Simulation summary

compound & space group & case & method & result & observed \\
\hline
Ba$_{4}$Si$_{2}$SeS$_{7}$ & P1 & - & GGA-PBEsol & energy of formation -1.67 eV per atom & - \\
γ-TaNO & - & +2.4% biaxial strain in the (100) plane & r2SCAN meta-GGA & computed band gap 2.30 eV & unstrained TaNO (C2/m): optical gap 2.15 eV (roughly, at an unstated temperature) \\
GaAsSSe$_{3}$ & P1 & on the lattice of InAsSSe3 & r2SCAN0 & computed band gap 3.16 eV & - \\
CaLaAgS$_{3}$ & P2$_{1}$/m & - & r2SCAN meta-GGA & lowest optical phonon at the zone centre (negative if imaginary) 53.16 cm⁻¹; mean lattice thermal conductivity at 300 K 1.575 W/(m K); mean lattice thermal conductivity at 300 K with a single isotope of each element 1.579 W/(m K) & - \\
Cd4HgSeTe4 & I-4 & +1.2% uniaxial strain along [110] & HSE06 hybrid DFT & lowest optical phonon at the zone centre (negative if imaginary) 34.96 cm⁻¹ & - \\
Ti$_{2}$TaAl$_{3}$ & Cmmm & - & HISS & computed band gap 0.00 eV & - \\
AlBN$_{2}$ & P3m1 & +2.25% shear strain between [11-20] and [1-100] & r2SCAN meta-GGA & energy relative to the unstrained cell 1.735 meV/atom; shear stress 2.953 GPa & - \\
Y$_{3}$Mg$_{2}$In & P4/mmm & on the lattice of Y3Ag2In & optB88-vdW & density of states within about 0.2 eV of the Fermi level 1.036 states/eV per atom & - \\
HgZn2SeTe2 & Imm2 & +0.5% uniaxial strain along [010] & r2SCAN meta-GGA & volume 28.8 Å³ per atom & - \\
InGa$_{3}$Al$_{2}$Sb$_{6}$ & Pmm2 & - & GGA-PBEsol & shear modulus (Hill average) 28.19 GPa; Young's modulus (Hill average) 71.40 GPa; Poisson's ratio (Hill average) 0.266; Vickers hardness (empirical estimate) 4.257 GPa; longitudinal speed of sound in a polycrystal 4.145 km/s & - \\
Y6O & P-31m & - & SevenNet-l3i5 (machine-learned potential) & elastic constant C44 3.57 GPa; Poisson's ratio (Hill average) 0.399; longitudinal speed of sound in a polycrystal 3.103 km/s; transverse speed of sound in a polycrystal 1.271 km/s; elastic Debye temperature 142.9 K & - \\
Zr$_{3}$Au$_{2}$Cd & P4/mmm & on the lattice of Zr3Au2In & GGA-PBEsol & resistivity times mean free path, ρλ (along c) 11.27 10⁻¹⁶ Ω m² & - \\